DFT results

With SevenNet-l3i5+D3(BJ) (machine-learned potential), we obtain for rhombohedral MgZn$_5$O$_6$ [R3] a shear modulus (Hill average) of 37.83 GPa, a Young's modulus (Hill average) of 103.7 GPa, an elastic constant C11 of 189.0 GPa, an elastic constant C12 of 117.3 GPa, an elastic constant C13 of 100.6 GPa and an elastic constant C33 of 186.2 GPa.
Calculations on tetragonal Cs$_2$LiInBr$_6$ [P4/mmm] with MACE-MPA-0 (machine-learned potential) yield a shear modulus (Hill average) of 6.60 GPa, a Young's modulus (Hill average) of 17.11 GPa, an elastic constant C11 of 35.95 GPa, an elastic constant C12 of 10.22 GPa, an elastic constant C13 of 9.01 GPa and an elastic constant C33 of 13.29 GPa.
With GFN1-xTB (tight binding), we obtain for GaAlAs2 [P3m1] a shear modulus (Hill average) of 29.53 GPa, a Young's modulus (Hill average) of 76.31 GPa, an elastic constant C11 of 104.5 GPa, an elastic constant C12 of 46.10 GPa, an elastic constant C13 of 31.54 GPa and an elastic constant C33 of 122.8 GPa.
With MACE-MPA-0+D3(BJ) (machine-learned potential), we obtain for trigonal ZrSSe [P3m1] (lattice parameters set to SnSSe values) a shear modulus (Hill average) of 21.01 GPa, a Young's modulus (Hill average) of 50.83 GPa, an elastic constant C11 of 114.9 GPa, an elastic constant C12 of 17.93 GPa, an elastic constant C13 of 4.71 GPa and an elastic constant C33 of 31.28 GPa.
Calculations on orthorhombic TiHf$_2$NbSi$_4$ [Pmmm] with PET-OMat-S (machine-learned potential) yield a shear modulus (Hill average) of 46.48 GPa, a Young's modulus (Hill average) of 124.8 GPa, a Poisson's ratio (Hill average) of 0.343, a longitudinal speed of sound in a polycrystal of 5.042 km/s, a transverse speed of sound in a polycrystal of 2.466 km/s and an elastic Debye temperature of 323.5 K.
Calculations on trigonal RuCoNiGe$_6$ [P3m1] with SevenNet-0 (machine-learned potential) yield a shear modulus (Hill average) of 6.69 GPa, a Young's modulus (Hill average) of 19.68 GPa, an elastic constant C11 of 123.5 GPa, an elastic constant C12 of 101.3 GPa, an elastic constant C13 of 102.2 GPa and an elastic constant C33 of 153.7 GPa.
Calculations on hexagonal GeSi$_2$C$_3$ [P6$_3$mc] with DFT-r2SCAN yield a shear modulus (Hill average) of 187.8 GPa, a Young's modulus (Hill average) of 436.5 GPa, an elastic constant C11 of 487.6 GPa, an elastic constant C12 of 106.3 GPa and an elastic constant C13 of 50.07 GPa.
With PBE+D3, we obtain for Ba2S3 [I41md] a shear modulus (Hill average) of 14.29 GPa, a Young's modulus (Hill average) of 37.71 GPa, an elastic constant C11 of 66.50 GPa, an elastic constant C12 of 2.83 GPa and an elastic constant C13 of 27.66 GPa.
Calculations on rhombohedral GaAlAsSb [R3m] with PET-MAD-S 1.6 (machine-learned potential) yield a shear modulus (Hill average) of 33.88 GPa, a Young's modulus (Hill average) of 85.33 GPa, an elastic constant C11 of 109.3 GPa, an elastic constant C12 of 36.89 GPa, an elastic constant C13 of 29.57 GPa and an elastic constant C33 of 121.4 GPa.
Calculations on tetragonal Na₂TiMoO₆ [P4/mmm] with PET-MAD-S 1.6 (machine-learned potential) yield a shear modulus (Hill average) of 102.6 GPa, a Young's modulus (Hill average) of 257.5 GPa, an elastic constant C11 of 394.2 GPa, an elastic constant C12 of 81.33 GPa, an elastic constant C13 of 69.13 GPa and an elastic constant C33 of 352.6 GPa.
Calculations on EuSnN2 [P3m1] with MACE-MPA-0 (machine-learned potential) yield a shear modulus (Hill average) of 6.45 GPa, a Young's modulus (Hill average) of 18.75 GPa, an elastic constant C11 of 85.58 GPa, an elastic constant C12 of 67.10 GPa, an elastic constant C13 of 64.11 GPa and an elastic constant C33 of 64.95 GPa.
With DFT-PBEsol, we obtain for trigonal MgCdHgSe$_3$ [P3m1] a shear modulus (Hill average) of 14.74 GPa, a Young's modulus (Hill average) of 40.28 GPa, an elastic constant C11 of 76.05 GPa, an elastic constant C12 of 41.17 GPa and an elastic constant C13 of 35.21 GPa.
With GFN1-xTB (tight binding), we obtain for 2H-molybdenum(IV) selenide [P6$_3$/mmc] (at p = 1 GPa) (remark: doubtful: it relaxed to a cell whose proportions differ from the given one's by over 8%) a shear modulus (Hill average) of 24.17 GPa, a Young's modulus (Hill average) of 62.44 GPa, an elastic constant C11 of 131.5 GPa, an elastic constant C12 of 31.00 GPa and an elastic constant C13 of 12.18 GPa. As measured, MoSe2 (P63/mmc) at ambient pressure has a C11 of 191 GPa (single crystal, micro-Brillouin light scattering) and a C12 of 49 GPa (single crystal, micro-Brillouin light scattering).
With DFT-PBE, we obtain for CuAu-ordered InGaSb$_2$ (remark: doubtful: the k-mesh, or the interpolation on it, may be too coarse) a shear modulus (Hill average) of 19.73 GPa, a Young's modulus (Hill average) of 50.86 GPa, a Poisson's ratio (Hill average) of 0.289, a Vickers hardness (empirical estimate) of 2.979 GPa, a longitudinal speed of sound in a polycrystal of 3.526 km/s and a transverse speed of sound in a polycrystal of 1.920 km/s.
Calculations on tetragonal Sc$_4$AlN$_5$ [I4/mmm] with DFT-PBE yield a shear modulus (Hill average) of 155.3 GPa, a Young's modulus (Hill average) of 370.3 GPa, an elastic constant C11 of 414.6 GPa, an elastic constant C12 of 64.84 GPa, an elastic constant C13 of 117.0 GPa and an elastic constant C33 of 380.1 GPa.
Calculations on ZnInAlO4 [Imma] with DFT-r2SCAN yield a shear modulus (Hill average) of 83.42 GPa, a Young's modulus (Hill average) of 215.9 GPa, a Poisson's ratio (Hill average) of 0.294, a longitudinal speed of sound in a polycrystal of 7.013 km/s and a transverse speed of sound in a polycrystal of 3.787 km/s.
Calculations on rhombohedral Sn$_2$GeSiO$_6$ [R3] with MACE-MPA-0 (machine-learned potential) yield a shear modulus (Hill average) of 24.64 GPa, a Young's modulus (Hill average) of 63.31 GPa, an elastic constant C11 of 178.1 GPa, an elastic constant C12 of 59.16 GPa, an elastic constant C13 of 13.59 GPa and an elastic constant C33 of 40.02 GPa.
Calculations on monoclinic FeOsBi$_2$I$_2$ [P2/m] with SevenNet-0 (machine-learned potential) yield a shear modulus (Hill average) of 19.00 GPa and a Young's modulus (Hill average) of 49.15 GPa.
Calculations on orthorhombic manganese monoselenide [Cmc2$_1$] with DFT-PBEsol yield a shear modulus (Hill average) of 10.95 GPa, a Young's modulus (Hill average) of 30.67 GPa, a largest spin moment on one atom of 3.891 μB, a Poisson's ratio (Hill average) of 0.401, a longitudinal speed of sound in a polycrystal of 3.705 km/s and a transverse speed of sound in a polycrystal of 1.508 km/s.
With PET-OMAD-S (machine-learned potential), we obtain for tetragonal HfTiC$_2$ [P4/mmm] a shear modulus (Hill average) of 159.7 GPa, a Young's modulus (Hill average) of 394.5 GPa, an elastic constant C11 of 456.1 GPa, an elastic constant C12 of 183.9 GPa, an elastic constant C13 of 105.0 GPa and an elastic constant C33 of 532.5 GPa.
With SevenNet-l3i5 (machine-learned potential), we obtain for monoclinic WMoRu$_3$Co$_3$ [Pm] a shear modulus (Hill average) of 64.58 GPa and a Young's modulus (Hill average) of 179.6 GPa.
Calculations on Mn2PtPd3Ni6 [Pmm2] with MACE-MPA-0 (machine-learned potential) yield a shear modulus (Hill average) of 77.12 GPa, a Young's modulus (Hill average) of 201.6 GPa, a Poisson's ratio (Hill average) of 0.307, a longitudinal speed of sound in a polycrystal of 5.161 km/s, a transverse speed of sound in a polycrystal of 2.722 km/s and an elastic Debye temperature of 385.5 K.
Calculations on trigonal TiNbCN [P3m1] with PET-OMat-S (machine-learned potential) yield a shear modulus (Hill average) of 108.7 GPa, a Young's modulus (Hill average) of 284.9 GPa, an elastic constant C11 of 444.8 GPa, an elastic constant C12 of 153.1 GPa, an elastic constant C13 of 106.2 GPa and an elastic constant C33 of 648.6 GPa. In experiments on TiNbCN (alloy, Fm-3m), the Young's modulus is 460 GPa (sound velocity).
Calculations on monoclinic HfO2 [P21/c] with DFT-PBEsol yield a shear modulus (Hill average) of 100.5 GPa, a Young's modulus (Hill average) of 257.6 GPa, an energy relative to the Pca21 structure of -20.35 meV/atom, a Poisson's ratio (Hill average) of 0.281 and a longitudinal speed of sound in a polycrystal of 5.692 km/s. In experiments on it, the shear modulus is 109.2 GPa (powder, sonic resonance at room temperature) and the Young's modulus is 246 GPa (monoclinic, ceramic, 298 K). In experiments on HfO2 (phase not stated), the Poisson's ratio is 0.25 (bulk value).